{"compound": "HfZrTi2S4Se4", "space_group": "C2/m", "method": "rev-vdW-DF2", "mean atomic volume [A^3/atom]": 21.7}
{"compound": "brownmillerite Sr2In2O5", "system": "under biaxial strain of +0.8% in the (100) plane", "method": "SevenNet-l3i5 (machine-learned potential)", "mean atomic volume [A^3/atom]": 16.3, "lab value": "unstrained Sr2In2O5 (Ima2): volume 15.46 Å³/atom (diffraction)"}
{"compound": "In4Al2Sb3As3", "space_group": "P-4m2", "method": "DFT-r2SCAN", "mean atomic volume [A^3/atom]": 29.8}
{"compound": "Hf8NiGe3", "space_group": "P422", "method": "DFT-r2SCAN", "mean atomic volume [A^3/atom]": 18.8}
{"compound": "Pb6Si3C", "space_group": "I-4m2", "method": "DFT-PBEsol", "mean atomic volume [A^3/atom]": 27.3}
{"compound": "Pb4CdS5", "space_group": "I4", "method": "DFT-PBEsol", "mean atomic volume [A^3/atom]": 24.6}
{"compound": "K3Na2AuO2Te", "space_group": "P-4m2", "method": "r2SCAN+D4", "mean atomic volume [A^3/atom]": 26.5}
{"compound": "C6H2F4", "space_group": "P21/c", "method": "rVV10", "mean atomic volume [A^3/atom]": 10.9, "lab value": "volume 11.81 Å³/atom (173 K, diffraction)"}
{"compound": "Cu2Ga4S6IBr", "space_group": "P1", "system": "under 1.5 GPa pressure", "method": "DFT-r2SCAN", "mean atomic volume [A^3/atom]": 21.5}
{"compound": "Ca4AgSnN2", "space_group": "Amm2", "method": "MACE-MPA-0 (machine-learned potential)", "mean atomic volume [A^3/atom]": 21.4}
{"compound": "InB6N4Sb3", "space_group": "Imm2", "method": "DFT-r2SCAN", "mean atomic volume [A^3/atom]": 12.0}
{"compound": "Y3Sc2InN6", "space_group": "Pmm2", "method": "DFT-HSE06", "mean atomic volume [A^3/atom]": 13.1}
{"compound": "Fr4K2ICl5", "space_group": "P-3m1", "system": "at 2 GPa", "method": "DFT-PBEsol", "mean atomic volume [A^3/atom]": 36.9}
{"compound": "Sc4P2SbAsO16", "space_group": "Immm", "system": "under uniaxial strain of +1.2% in the [010] direction", "method": "DFT-r2SCAN", "mean atomic volume [A^3/atom]": 10.5}
{"compound": "Zn4C", "space_group": "Pm-3m", "method": "vdW-DF-cx", "mean atomic volume [A^3/atom]": 14.0}
{"compound": "Cd2Sn2STe3", "space_group": "P4mm", "method": "PET-OMat-S (machine-learned potential)", "mean atomic volume [A^3/atom]": 30.3}
{"compound": "HgAsSb", "space_group": "P3m1", "method": "DFT-PBEsol", "mean atomic volume [A^3/atom]": 24.8}
{"compound": "BaSrAg2Au2Sn2Se8", "space_group": "P2", "method": "DFT-PBEsol", "mean atomic volume [A^3/atom]": 27.0}
{"compound": "ordered Sn0.2Ge0.8Te", "space_group": "Cm", "system": "under uniaxial strain of -1% in the [100] direction", "method": "CHGNet 0.3.0 (machine-learned potential)", "remark": "doubtful", "mean atomic volume [A^3/atom]": 28.2}
{"compound": "FeCoPd2", "space_group": "Pmmm", "method": "EAM (force field)", "mean atomic volume [A^3/atom]": 13.2}
{"compound": "CuNb2Sb3", "space_group": "P-4m2", "method": "PET-OMAD-S (machine-learned potential)", "mean atomic volume [A^3/atom]": 19.3}
{"compound": "CrAl4", "space_group": "I4/m", "method": "DFT-HSE06", "mean atomic volume [A^3/atom]": 14.3}
{"compound": "B2 CoGa", "space_group": "Pm-3m", "system": "under 10 GPa pressure", "method": "DFT-r2SCAN", "mean atomic volume [A^3/atom]": 11.0, "lab value": "CoGa (Pm-3m) at ambient pressure: volume 11.98 Å³/atom (diffraction)"}
{"compound": "Ca2ScAgS4", "space_group": "P2/m", "system": "under uniaxial strain of -1.2% in the [100] direction", "method": "MACE-MPA-0 (machine-learned potential)", "mean atomic volume [A^3/atom]": 21.2}
{"compound": "ilmenite-type LiNbO3", "space_group": "R-3", "method": "DFT-r2SCAN", "mean atomic volume [A^3/atom]": 11.1, "lab value": "volume 11.26 Å³/atom (diffraction)"}
{"compound": "AgCu2I4", "space_group": "P-42m", "method": "DFT-PBEsol", "mean atomic volume [A^3/atom]": 31.1}
{"compound": "Cd2LaNi", "space_group": "Cmcm", "system": "under uniaxial strain of +0.75% in the [010] direction", "method": "DFT-r2SCAN", "mean atomic volume [A^3/atom]": 21.7}
{"compound": "YZn2Ga2", "space_group": "P4/nmm", "method": "DFT-PBEsol", "mean atomic volume [A^3/atom]": 17.6}
{"compound": "V5B6", "space_group": "Cmmm", "system": "under biaxial strain of -1.2% in the (001) plane", "method": "DFT-PBEsol", "mean atomic volume [A^3/atom]": 8.4}
{"compound": "B2 iron monosilicide", "system": "under uniaxial strain of -1% in the [001] direction", "method": "PET-OMAD-S (machine-learned potential)", "mean atomic volume [A^3/atom]": 10.2}
{"compound": "Hg3Zn4S3Te4", "space_group": "R3m", "method": "DFT-PBEsol", "mean atomic volume [A^3/atom]": 26.8}
{"compound": "Ba2UCuO6", "space_group": "I4/m", "method": "DFT-r2SCAN", "mean atomic volume [A^3/atom]": 14.9}